Zr2NiGa3 in P63/mmc by r²SCAN => ΔE_f -0.61 eV/atom
tetragonal Cr3GeN in P-421m by GGA-PBEsol => ΔE_f -0.36 eV/atom
VO2(B) in C2/m by r²SCAN => ΔE_f -2.64 eV/atom; vs experimental value: V2O4 (alpha, P21/c): formation enthalpy -1427.2 kJ/mol, or -2.4653 eV/atom (298 K)
triclinic ferrous pyrophosphate in P-1 by r2SCAN+U => ΔE_f -2.23 eV/atom
tetragonal LiRhSn4 in I4/mcm by r²SCAN => ΔE_f -0.32 eV/atom
LiLuPtIn in F-43m by r²SCAN => ΔE_f -0.86 eV/atom
tetragonal TiBeAs in P4/nmm by r²SCAN => ΔE_f -0.42 eV/atom
tetragonal LiMn2CuP2 in P-4m2 by r²SCAN => ΔE_f -0.56 eV/atom
monoclinic MgVReO7 in P21 by r²SCAN => ΔE_f -2.22 eV/atom
La2CoSnO6 in P21/c by r2SCAN+U => ΔE_f -2.79 eV/atom
tetragonal ordered Ca2Cd0.5Zn0.5S2 in I4/mmm by r2SCAN+rVV10 => ΔE_f -1.77 eV/atom
hexagonal calcium zinc oxysulfide in P63mc by r²SCAN => ΔE_f -2.10 eV/atom
hexagonal Ho3Hf2B10 in P6/mmm by GGA-PBE => ΔE_f -0.77 eV/atom
tetragonal Pb2InBr5 in I4/mcm by r2SCAN+rVV10 => ΔE_f -0.98 eV/atom
hexagonal MnVS2 in P63mc by r²SCAN => ΔE_f -1.17 eV/atom
Zr5CuSb3 in P63/mcm by r²SCAN => ΔE_f -0.78 eV/atom
orthorhombic K2CoH7 in Imm2 by GGA-PBEsol => ΔE_f -0.24 eV/atom
hexagonal La2ScGa3 in P63/mmc by r²SCAN => ΔE_f -0.65 eV/atom
hexagonal Pd2In in P63/mmc by r²SCAN => ΔE_f -0.54 eV/atom; vs experimental value: Pd2In (Pnma): formation enthalpy -181.2 kJ/mol (powder, 320 K, liquid-tin solution calorimetry)
LiMnCrBr6 in R3 by r²SCAN => ΔE_f -1.22 eV/atom
tetragonal BaAuGa3 in I4mm by r²SCAN => ΔE_f -0.58 eV/atom
LiEuP in P63/mmc by GGA-PBE => ΔE_f -1.05 eV/atom
Na2HgHfF8 in P222 by r²SCAN => ΔE_f -3.12 eV/atom
orthorhombic Mn3Zn2 in Cmcm by r²SCAN => ΔE_f -0.08 eV/atom
trigonal CsFeGeO4 in P321 by r2SCAN+U => ΔE_f -1.84 eV/atom
Ti2AlN in P63/mmc by r²SCAN => ΔE_f -1.29 eV/atom
triclinic Si3B4O12 in P1 by GGA-PBE => ΔE_f -2.54 eV/atom
orthorhombic thallium(I) iodate in Pnma by r2SCAN+rVV10 => ΔE_f -0.60 eV/atom; vs experimental value: TlIO3 (phase not stated): formation enthalpy -63.9 kcal/mol (single crystal, 298 K)
Ta4WNi2Os in P4mm by GGA-PBE => ΔE_f -0.26 eV/atom
monoclinic CsSiTe3 in Cc by r2SCAN+rVV10 => ΔE_f -0.58 eV/atom
triclinic gallium phosphite in P1 by GGA-PBE => ΔE_f -1.64 eV/atom
hexagonal LiSrP in P63/mmc by r2SCAN+rVV10 => ΔE_f -1.16 eV/atom